{"compound": "LiCu3Cl4", "space_group": "No. 121", "method": "WC", "hole conductivity effective mass (directional harmonic mean) [m_0]": 1.331}
{"compound": "Sr3CaRh2Ag2N2", "space_group": "Fmmm", "method": "r2SCAN", "compression modulus [GPa]": 71}
{"compound": "La3P2(11-20) surface", "space_group": "No. 166", "system": "6.2 Å thick film", "method": "r2SCAN", "workfunction [eV]": 2.77}
{"compound": "Hf2Pt2GaBi(1 1 0) surface", "space_group": "No. 122", "system": "6.7 Å thick film", "method": "WC", "workfunction [eV]": 4.23}
{"compound": "Sc2C", "space_group": "No. 164", "system": "substitutional Ag impurity at the Sc site, Ag doping level: 12.5%", "method": "PBEsol", "N(E) within ~0.4 eV of EF [states/eV per atom]": 0.565}
{"compound": "ordered K0.5Na0.5MgP", "space_group": "No. 99", "system": "neutral Na antisite on the Mg site, supercell of 24 atoms", "method": "HSE06", "computed largest gap near EF [eV]": 1.688, "computed HOMO-LUMO energy gap ΔEHL [eV]": 0.000, "total spin magnetic moment of the cell [μB]": 1, "max. atomic spin moment ms [μB]": 0.112}
{"compound": "ordered AlP0.25As0.25Sb0.5", "space_group": "No. 38", "system": "neutral Al antisite on the Sb site, supercell of 48 atoms", "method": "DD-r²SCANH", "remark": "doubtful", "computed largest gap near EF [eV]": 0.293, "computed HOMO-LUMO energy gap ΔEHL [eV]": 0.293}
{"compound": "MnFe6Ga", "space_group": "No. 187", "system": "neutral He interstitial defect, supercell of 24 atoms", "method": "OFR2", "remark": "doubtful", "N(E) within ~0.4 eV of EF [states/eV per atom]": 0.869, "spin polarisation in the vicinity of the Fermi level [%]": 6.48, "total spin magnetic moment of the cell [μB]": 21.47, "max. atomic spin moment ms [μB]": 3.079}
{"compound": "Li2MgGeTe4", "space_group": "I-4", "system": "Br substituting for Te, 1 in 16", "method": "r2SCAN", "substitutional energy [eV]": -0.75}
{"compound": "ZrPd2Sb", "space_group": "P63/mmc", "method": "vdW-DF3-opt2", "N(E) within ~0.4 eV of EF [states/eV per atom]": 0.564}
{"compound": "Co2PdNi", "space_group": "I-4m2", "system": "(100) surface, 3.6 Å film", "method": "BLYP", "remark": "doubtful", "spin polarisation in the vicinity of the Fermi level [%]": -75.33}
{"compound": "VNiGe(0 1 0) surface", "space_group": "No. 11", "system": "10.1 Å thick film", "method": "HSEsol+SOC", "N(E) within ~0.2 eV of EF [states/eV per atom]": 0.499}
{"compound": "Cs2NpBr6(1 1 1) surface", "space_group": "No. 225", "system": "6.3 Å thick film", "method": "HSE06", "max. atomic spin moment ms [μB]": 2.954}
{"compound": "HgSe", "space_group": "No. 59", "method": "PBEsol", "atomic volume [Å³/atom]": 31.5, "measured": "HgSe (F-43m): volume 27.98 Å³/atom (diffraction)"}
{"compound": "CdInPSe", "space_group": "No. 160", "method": "vdW-DF", "remark": "doubtful: it includes the strain energy of another functional's geometry", "enthalpy of formation [eV atom⁻¹]": -0.41}
{"compound": "BaRuIrAs2(1 0 0) surface", "space_group": "No. 119", "system": "6.1 Å thick film", "method": "PBEsol", "γ_surf [J/m^2]": 1.37}
{"compound": "La4Se3SO4", "space_group": "No. 8", "method": "PBEsol", "remark": "doubtful", "electron effective mass [m_0]": 0.43}
{"compound": "InSb3S2Te4", "space_group": "No. 1", "system": "two-dimensional (2D) nanosheet, layer count 2", "method": "HSE06+D3(BJ)", "computed band gap [eV]": 0.76}
{"compound": "Ti3Si", "space_group": "No. 63", "system": "substitutional Al impurity at the Si site, site fraction 1/8", "method": "SevenNet-0 (machine-learned potential)", "substitutional energy [eV]": 0.81}
{"compound": "ordered Ga0.4Al0.6Sb0.4P0.6", "space_group": "No. 8", "method": "N12", "atomic volume [Å³/atom]": 22.8}
{"compound": "In4AgAu7Bi2Sb2", "space_group": "Cm", "method": "r2SCAN", "mean separation ⟨d⟩ between gold and its 9 closest neighbors [Å]": 2.991, "mean separation ⟨d⟩ between silver and its 9 closest neighbors [Å]": 2.997}
{"compound": "ZrTa2Si2", "space_group": "P4/mbm", "system": "Hf substituting for Zr, 1 in 6", "method": "r²SCAN+SOC", "substitutional energy [eV]": -0.09}
{"compound": "ZrInN2", "space_group": "No. 129", "method": "PBEsol", "N(E) within ~0.4 eV of EF [states/eV per atom]": 0.188}
{"compound": "HfSSe", "space_group": "No. 12", "system": "two-dimensional (2D) nanosheet, layer count 5", "method": "r²SCAN+D3(BJ)", "electron effective mass [m_0]": 0.39}